DFT results

r²SCAN gives tetragonal lead iron niobium oxide (Pb₂FeNbO₆) (space group P4/mmm, tetragonal) (under biaxial strain of +1.6% in the (001) plane) a net moment of 0.5 μB per atom. PBE gives rhombohedral lanthanum calcium molybdenum oxide (La₂CaMoO₆) (space group R-3, rhombohedral) a net moment of 0.2 μB per atom. PBEsol predicts that rhombohedral titanium aluminum oxide (TiAlO₃) (space group R3c, rhombohedral) has a net moment of 0.2 μB per atom. PBEsol predicts that hexagonal cobalt platinum titanium germanide (Co₂Pt₂TiGe) (space group P-6m2, hexagonal) has a net moment of 0.3 μB per atom. PBEsol predicts that A-site-ordered perovskite BaLaCo2O6 (space group P4/mmm) (remark: doubtful) has a net moment of 0.4 μB per atom. In experiments on it, the saturation moment per atom is 0.4 μB (5 K, SQUID magnetometry). PBEsol predicts that tetragonal intermetallic Mn₃Fe₃Sn₂ (space group P4mm, tetragonal) has a net moment of 1.6 μB per atom. LAK predicts that hexagonal tungsten vanadium selenide (WVSe₄) (space group P-6m2, hexagonal) ([1-100] axis strained by -2.25%, remaining dimensions unchanged) has a net moment of 0.2 μB per atom. PBEsol gives ScTaTi4 (space group F-43m) (on the lattice of ScTaV4) a net moment of 0.5 μB per atom.